Experimentally, Se (P3121) has a = 4.366, c = 4.959 Å (hexagonal (hP3)).
Task: estimate the GGA-PBEsol result for selenium [P3₁21, no. 152].
Answer: cell length a 4.034 Å and c 5.129 Å

Q: What does RPBE give for Rh3Ir [Pmm2] (remark: doubtful: it includes the strain energy of another functional's geometry)?
A: The E_form is 0.05 eV/atom.

Task: estimate the PET-OMat-S (machine-learned potential) result for FeMnTe₂ [P3̄m1, no. 164].
Answer: cell volume per atom 19.4 Å^3/atom

Task: estimate the r2SCAN meta-GGA result for tin incorporated on the aluminum sublattice (Sn_Al) (site 1 of 3) in ordered Ga₀.₅Al₁.₅O₃ [R3, no. 146] (1 of 12 replaced).
Answer: total spin magnetic moment of the cell 0.999 μ_B and highest spin magnetic moment among all atomic sites 0.339 μ_B

Q: What does r2SCAN meta-GGA give for hexagonal vanadium disilicide (0001) (4.2-Å-thick slab) (remark: doubtful: it includes the strain energy of another functional's geometry)?
A: The surface formation energy is 2.22 J/m².

Task: estimate the GGA-PBE result for a neutral vacant phosphorus site (Va_P) in ordered AlAs₀.₇₅P₀.₂₅ [P4̄3m, no. 215] (32-atom simulation cell, with respect to the elemental phases) (remark: doubtful: it includes the strain energy of another functional's geometry).
Answer: defect formation energy 4.32 eV

Q: What does r2SCAN meta-GGA give for Al₂NbTi₃C₂ (112̄0) [P3m1, no. 156] (4.6-Å-thick slab) (remark: doubtful: it includes the strain energy of another functional's geometry)?
A: The surface formation energy is 2.60 J/m².

Experimentally, SnNi2Mn (Fm-3m) has a volume of 13.85 Å³/atom (diffraction).
Task: estimate the GGA-PBEsol result for Heusler SnNi₂Mn [Fm3̄m, no. 225].
Answer: cell volume per atom 13.2 Å^3/atom

Task: estimate the GGA-PBE result for lanthanum lutetium oxide (112̄0) [P3m1, no. 156] (5.6-Å-thick slab).
Answer: surface formation energy 1.11 J/m²

Task: estimate the LAK result for AlBN₂ (112̄0) [P3m1, no. 156] (5.7-Å-thick slab).
Answer: valence band maximum below the vacuum level 5.29 eV

Q: What does GGA-PBE give for a (11-20) film of Ni (about 8 Å thick)?
A: The work function is 4.43 eV.

Task: estimate the PET-MAD-S 1.6+D3(BJ) (machine-learned potential) result for a neutral gallium-on-selenium antisite (Ga_Se) (site 2 of 2) in ordered GaSe₀.₅S₀.₅ [P3m1, no. 156] (32-atom simulation cell, with respect to the elemental phases).
Answer: defect formation energy 3.40 eV

In the lab, CrCl3 (C2/m) shows a band gap of 2.68 eV (film, 1 layer, 4.3 K, scanning tunnelling spectroscopy).
Task: estimate the HSE06 hybrid DFT result for a sheet of CrCl3 [C2/m] (1 layer).
Answer: calculated bandgap energy 4.03 eV

Task: estimate the GGA-PBEsol result for S substituting for N in Ga2NP [P3m1] (1 in 9) (remark: doubtful: it includes the strain energy of another functional's geometry).
Answer: substitution energy -0.80 eV

Task: estimate the r2SCAN meta-GGA result for a neutral Nb-on-La antisite in Ba2LaNbO6 [C2/m] (40-atom cell) (remark: doubtful: the moment doesn't fit the electron count, so bands are partly filled on this k-mesh).
Answer: total spin magnetic moment of the cell 0.889 μ_B and highest spin magnetic moment among all atomic sites 0.371 μ_B

Task: estimate the PBE+D3(BJ) result for phosphorus incorporated on the sulfur sublattice (P_S) (next to 1 Sn and 2 Zr) in SnZrS₄ [P2/m, no. 10] (1 of 16 replaced).
Answer: avg. dopant–NN distance (3 neighbors) 2.474 Å and change in average atomic volume -0.070 %

Q: What does GGA-PBE give for the (100) surface of CsCuCl2Br [Cmcm] (7.2 Å film)?
A: The net spin moment is 0.20 Bohr magnetons per atom.

Task: estimate the HSE06@PBE result for 2H-silicon carbide (101̄0) [P6₃mc, no. 186] (slab thickness 13.4 Å, H-passivated).
Answer: electron affinity 1.90 eV

Task: estimate the GGA-PBE result for a 2D sheet of tin monoxide.
Answer: valence band maximum below the vacuum level 5.35 eV

Q: What does HSE06 hybrid DFT give for α-thorium silicate (1 1 0) (5.0-Å-thick slab)?
A: The valence band maximum below the vacuum level is 7.88 eV.

Q: What does DFT-LDA give for the (001) surface of Ru3Co [C2/m] (13.7 Å film) (remark: doubtful: it includes the strain energy of another functional's geometry)?
A: The surface formation energy is 3.65 J/m².

Q: What does PET-OMAD-S (machine-learned potential) give for Mg substituting for Al (site 5 of 6) in Al6PAs5 [Pm] (1 in 12)?
A: The substitution energy is 0.64 eV.

Q: What does GGA-PBEsol give for the (110) surface of PtNi3Al4 [P4/mmm] (8.2 Å film)?
A: The work function is 4.79 eV.

Q: What does PW91 give for Hf₂MgO₅ (0 1 0) [Cmcm, no. 63] (10.3-Å-thick slab)?
A: The electron affinity is 3.60 eV.

Experiment gives Al2GaN3 (alloy, P63mc) a band gap of 4.87 eV (film, optical transmittance and reflectance).
Q: What does GGA-PBE give for Al₂GaN₃ [Cmc2₁, no. 36]?
A: The calculated widest gap in the density of states around EF is 3.342 eV and the calculated E_LUMO − E_HOMO is 3.342 eV.

Q: What does HSE06 hybrid DFT give for the (100) surface of AlNbO4 [Cmmm] (9.5 Å film)?
A: The calculated direct gap Eg,dir is 0.896 eV.

Q: What does GGA-PBE give for ilmenite CdSnO3 [R-3] (remark: doubtful: it includes the strain energy of another functional's geometry)?
A: The E_form is -1.34 eV/atom.

Experiment gives SrTiO3 (Pm-3m) a shear modulus of 117 GPa (perovskite, isotropic aggregate), a Young's modulus of 285 GPa, a C11 of 318.1 GPa (cubic, single crystal), a C12 of 100.64 GPa (cubic, single crystal, 298 K), a C44 of 123.6 GPa (single crystal, 293 K, ultrasonic) and a Poisson's ratio of 0.237.
Q: What does PET-OMat-S (machine-learned potential) give for cubic strontium titanate?
A: The modulus of rigidity (Hill average) is 107.5 GPa, the Young's modulus (Voigt–Reuss–Hill average) is 266.0 GPa, the elastic stiffness constant C11 is 311.6 GPa, the elastic stiffness constant C12 is 97.56 GPa, the elastic stiffness constant C44 is 107.8 GPa and the Hill-averaged Poisson ratio is 0.237.

Task: estimate the WC result for InHf₃N₄ [Pm3̄m, no. 221].
Answer: density of states within about 0.4 eV of the Fermi energy 0.282 states/eV per atom

Q: What does GGA-PBEsol give for the (100) surface of TiNiGe2 [Pmn21] (3.9 Å film)?
A: The ⟨dNN⟩ is 2.434 Å, the film thickness (nucleus to nucleus) is 2.805 Å and the minimum nearest-neighbour distance is 2.398 Å.

Task: estimate the GGA-PBEsol result for the (010) surface of CdZn3S4 [Amm2] (4.7 Å film).
Answer: ⟨dNN⟩ 2.286 Å, film thickness (nucleus to nucleus) 3.783 Å and minimum nearest-neighbour distance 2.257 Å

Task: estimate the GGA-PBEsol result for Pt₂Ti₂GeSi (112̄0) [R3m, no. 160] (10.4-Å-thick slab).
Answer: valence band maximum below the vacuum level 4.31 eV